* Sr₂RuH₆ (space group Fm3̄m): PBEsol+DMFT largest paramagnetic-state d-shell local moment at long times 0.000 μB, highest instantaneous on-site magnetic moment of the d electrons 1.187 μB
* W2IrCo (space group I4/mmm): AM05 DOS within ~0.2 eV of E_F 0.503 states/eV per atom, mean carrier speed at the Fermi energy 6.237 10⁵ m/s
* cubic potassium tantalate, +5.4% shear deformation between [001] and [110]: DD-RSH-CAM calculated E_g (direct) 5.086 eV; vs experiment: unstrained KTaO3 (Pm-3m): smallest direct gap 4.35 eV (single crystal, spectroscopic ellipsometry)
* FeCd₂Ag (space group P4/mmm), under biaxial strain of +3% in the (001) plane: HSE12s (remark: doubtful; without LO-TO splitting) highest phonon wavenumber at q = 0 (without LO–TO splitting) 161 cm⁻¹
* BaMgAg (space group P6̄m2): r2SCAN (remark: without LO-TO splitting) highest phonon wavenumber at q = 0 (without LO–TO splitting) 196 cm⁻¹
* A15 Ti₃Ir, under biaxial strain of +1.2% in the (001) plane: r2SCAN density ρ 8.925 g cm⁻³, mean nearest-neighbour (NN) spacing 2.560 Å, shortest Ir nearest-neighbour distance 2.754 Å, distance from iridium to the furthest atom in its first coordination sphere 2.825 Å, out-of-plane strain normal to (001) -2.123 %
* IrPtSn₄ (space group P4/mmm): SG4 (remark: without LO-TO splitting) highest phonon wavenumber at q = 0 (without LO–TO splitting) 191 cm⁻¹
* Al₄Se₃SCl₄ (space group P3m1): LDA CBM effective mass 0.28 m_e
* ordered Ba₀.₅Sr₀.₅Te (space group P4/mmm), P = 2 GPa: PBEsol frequency of the lowest Γ-point optical mode (negative values denote imaginary frequencies) 41.06 cm⁻¹, direction-averaged optical dielectric constant 6.545, average lattice thermal conductivity at 300 K 8.167 W/(m K), lattice contribution to the thermal conductivity normal to the c axis at 300 K 8.553 W/(m K), lattice thermal conductivity in the c direction at 300 K 7.394 W/(m K), orientation-averaged phonon thermal conductivity at 300 K for isotopically pure material 8.339 W/(m K)
* ordered Rb₁.₅K₀.₅S (space group P4̄m2): BLYP enthalpy of formation -1.1 eV per atom
* CsRbAu2Te2Se4 (space group C2), +1% uniaxial strain along [100], other dimensions held: r2SCAN (remark: doubtful: two programs disagree under PBEsol) calculated energy gap 1.3 eV
* Rb₃AuI₂ (space group I4/mmm): PBEsol θ_D from the mean sound velocity 102.5 K
* InGaZnO4 (space group R3m): HSE06 calculated energy gap 3.0 eV; vs experiment: InGaZnO4 (R-3m): band gap 3.27 eV (powder, optical gap)
* Pb₃CdSe₄ (space group C2/m), under biaxial strain of -1.5% in the (010) plane: SevenNet-0 (machine-learned potential) mean atomic volume 28 Å^3/atom
* Pb₂AlNbO₆ (space group Pmm2): PBEsol mean atomic volume 12 Å^3/atom
* CaZnIn₅ (space group P4/mmm): WC calculated energy gap 0.0 eV
* Cu₂HgSiSeTe₃ (space group Cm): PBEsol bulk modulus B 59 GPa
* fcc calcium, under uniaxial strain of +3% in the [111] direction, other dimensions fixed: r2SCAN mean nearest-neighbour (NN) spacing 3.936 Å, shortest Ca nearest-neighbour distance 3.936 Å, distance from calcium to the furthest atom in its first coordination sphere 4.015 Å
* ordered K₀.₅Na₀.₅Mg₀.₂₅Zn₀.₇₅P (space group Fmm2), ε_[100] = +2%, uniaxial: HSE06 (remark: without LO-TO splitting) highest phonon wavenumber at q = 0 (without LO–TO splitting) 337 cm⁻¹
* RbTlI₂O₆ (space group Pm): HSE06 Tl-site bond length averaged over the 12 nearest neighbours 3.301 Å
* ZrTa₃Si₄Te₄ (space group I4mm), under biaxial strain of -1.2% in the (001) plane: r²SCAN+D3(BJ) DOS within ~0.4 eV of E_F 0.348 states/eV per atom, elastic strain energy 4.333 meV per atom, average in-plane stress (tensile positive) -2.792 GPa
* Lu₂Se₃ (lutetium(III) selenide) (space group R3̄c): PBEsol calculated E_g (direct) 2.061 eV
* SiGe7 (space group P-4m2), at 8 GPa: GFN1-xTB (tight binding) (remark: without LO-TO splitting) highest phonon wavenumber at q = 0 (without LO–TO splitting) 375 cm⁻¹
* alpha-cristobalite silica, ε_[001] = +2%, uniaxial: BKS (force field) elastic strain energy 0.718 meV per atom, uniaxial stress (+ tensile, − compressive) 0.812 GPa
* TiTaCu₂ (space group Pmmm): PBEsol density ρ 10.47 g cm⁻³, mean nearest-neighbour (NN) spacing 2.674 Å, lattice parameter a 2.737 Å, unit cell dimension b 3.827 Å, c-axis lattice parameter 5.389 Å, Cu-site bond length averaged over the 12 nearest neighbours 2.712 Å
* ordered Mg₀.₇₅Hg₀.₂₅S₀.₂₅Se₀.₇₅ (space group Amm2): r2SCAN CBM effective mass 0.18 m_e
* SnTaNbO₆ (space group Cm), under biaxial strain of +0.5% in the (001) plane: SevenNet-l3i5 (machine-learned potential) frequency of the lowest Γ-point optical mode (negative values denote imaginary frequencies) -77.61 cm⁻¹
* MgLa₃N (space group Pm3̄m), keeping the MgY₃N lattice: PBEsol DOS within ~0.2 eV of E_F 0.756 states/eV per atom
* Ga₅N₂PAs₂ (space group R3m): PBEsol frequency of the lowest Γ-point optical mode (negative values denote imaginary frequencies) 48.26 cm⁻¹
* SrMg₂AuAg (space group Fmm2): r2SCAN DOS within ~0.4 eV of E_F 0.477 states/eV per atom, highest phonon frequency at q = 0 for the cell used in the calculation 273.5 cm⁻¹
* Sn₃S₂Se₄ (space group P3̄m1): rVV10 enthalpy of formation -0.4 eV per atom
* Au2AgIn (space group P4/mmm): r2SCAN (remark: doubtful: it relaxed to a cell whose proportions differ from the given one's by over 8%) DOS within ~0.2 eV of E_F 0.257 states/eV per atom, mean carrier speed at the Fermi energy 12.58 10⁵ m/s, direction-averaged Drude plasma frequency 8.132 eV, directionally averaged resistivity–mean free path product 10.03 10⁻¹⁶ Ω m²